First-principles data

When HfZrO4 (R-3m) (at 4.5 GPa) is calculated with r2SCAN, the volume is 10.6 Å³ per atom. We ran MACE-MPA-0 (machine-learned potential) on Fe3RhN (Pm-3m) (+0.8% biaxial strain in the (111) plane) and found that its volume is 11.6 Å³ per atom. When GeSiO4 (P-421m) (+2.4% biaxial strain in the (001) plane) is calculated with HSE06@PBE, the calculated band gap is 4.69 eV. When ScGa (Pm-3m) is calculated with RPBE, the elastic constant C44 is 60.44 GPa and the Poisson's ratio (Hill average) is 0.313. We ran rigid-ion Morse (force field) on ZrSi2O6 (C222) (pressure: 3 GPa) and found that its volume is 17.2 Å³ per atom. We ran PBE on MoNb5N6 (P-6m2) and found that its calculated band gap is 0.00 eV. When MnCoAs4 (P2/m) (ε_biax = +1% in the (001) plane) is calculated with PBEsol, the density of states within about 0.2 eV of the Fermi level is 0.455 states/eV per atom, the spin polarisation near the Fermi level is -61.17 %, the largest spin moment on one atom is 0.653 μB, the energy relative to the unstrained cell is 3.256 meV/atom and the mean in-plane stress, positive in tension is 3.345 GPa. We ran PBEsol on TiN (remark: without LO-TO splitting) and found that its top optical phonon is 536 cm⁻¹. We ran PBEsol on a sheet of Mo2SSe3 (remark: doubtful) and found that its ionization potential is 5.65 eV. We ran CHGNet 0.3.0 (machine-learned potential) on YBiV2O8 (I-4m2) (ε_biax = +1.5% in the (110) plane) and found that its volume is 14.5 Å³ per atom. We ran SevenNet-l3i5 (machine-learned potential) on ordered Sc0.5Ga0.5N (R-3m) (-1.5% uniaxial strain parallel to [11-20]) and found that its volume is 10.7 Å³ per atom. When ordered Ga0.5Al0.5Sb0.75As0.25 (Fmm2) is calculated with PBEsol (remark: without LO-TO splitting), the top optical phonon is 338 cm⁻¹. When WMoO6 (P4cc) (-0.8% biaxial strain in the (001) plane) is calculated with MACE-MPA-0 (machine-learned potential) (remark: without LO-TO splitting), the top optical phonon is 997 cm⁻¹. When Cr2GaC MAX phase (P6_3/mmc) (+3% uniaxial strain parallel to [1-100]) is calculated with PW91, the density of states within about 0.2 eV of the Fermi level is 0.887 states/eV per atom. As measured, unstrained TiO2 (anatase, I41/amd) has a hole mass of 0.8 m_e. When TiO2 (Fd-3m) (-1.5% biaxial strain in the (110) plane) is calculated with PBEsol (remark: doubtful), the hole mass (harmonic mean over directions) is 1.290 m_e. We ran PBEsol on LiBiZr2Se6 (Pmm2) (pressure: 0.5 GPa) (remark: doubtful) and found that its mean electron mass is 0.57 electron masses. When RbVNiO6 (Imma) is calculated with r2SCAN (remark: doubtful), the density of states within about 0.4 eV of the Fermi level is 0.536 states/eV per atom and the spin polarisation near the Fermi level is -6.43 %. We ran r2SCAN on ordered MgSn0.5Ge0.5O3 (R3) (+2.25% shear deformation between [0001] and [11-20]) and found that its calculated smallest direct gap is 3.756 eV. We ran PBE on a sheet of AlGa5Se6 (-1.5% biaxial strain in its plane) and found that its lowest optical phonon at the zone centre (negative if imaginary) is 52.41 cm⁻¹. We ran PBEsol on ordered Mg0.2Zn0.8O (C2/m) (+0.75% uniaxial strain parallel to [001]) (remark: doubtful) and found that its hole mass (harmonic mean over directions) is 0.875 m_e. We ran PBEsol on Au2Ag7Sn3 (Amm2) (+1.2% shear deformation between [010] and [100]) (remark: doubtful) and found that its density of states within about 0.4 eV of the Fermi level is 0.283 states/eV per atom. Measurements on SiC (R3m) at ambient pressure find a volume of 10.36 Å³/atom (diffraction). When SiC (P6_3/mmc) (pressure: 8 GPa) is calculated with GFN1-xTB (tight binding) (remark: doubtful: it relaxed to a cell whose proportions differ from the given one's by over 8%), the volume is 12.6 Å³ per atom. When ordered Ta0.5Nb0.5C (R-3m) is calculated with PBE, the volume is 11.2 Å³ per atom. When Sc2LuAlO6 (P-6m2) (pressure: 3 GPa) is calculated with LAK, the hole mass (harmonic mean over directions) is 1.262 m_e. When an ultrathin sheet of MgCl2 is calculated with WC, the electron affinity is 2.21 eV. We ran PET-MAD-S 1.6 (machine-learned potential) on Cu3In2AlO6 (C2/m) (+1.5% uniaxial strain along [001]) and found that its energy relative to the unstrained cell is 0.870 meV/atom and its uniaxial stress, positive in tension is 1.502 GPa. We ran PBEsol on W2MoSi6 (C222) (-1.2% biaxial strain in the (100) plane) and found that its lowest optical phonon at the zone centre (negative if imaginary) is 159.0 cm⁻¹. We ran PBEsol on Ba2TiSnO6 (Amm2) (remark: without LO-TO splitting) and found that its top optical phonon is 687 cm⁻¹. We ran GFN1-xTB (tight binding) on Si3Ge2Sn (Imm2) (+1% biaxial strain in the (001) plane) and found that its energy relative to the unstrained cell is 1.551 meV/atom and its mean in-plane stress, positive in tension is 1.013 GPa. We ran PBE on SnSi9 (R3m) and found that its energy of formation is 0.07 eV per atom. When TaWCo4 (F-43m) is calculated with PBEsol, the energy of formation is -0.14 eV per atom. We ran rev-vdW-DF2 on La2PtAlSn2 (Imm2) (+1.6% biaxial strain in the (001) plane) and found that its volume is 27.6 Å³ per atom.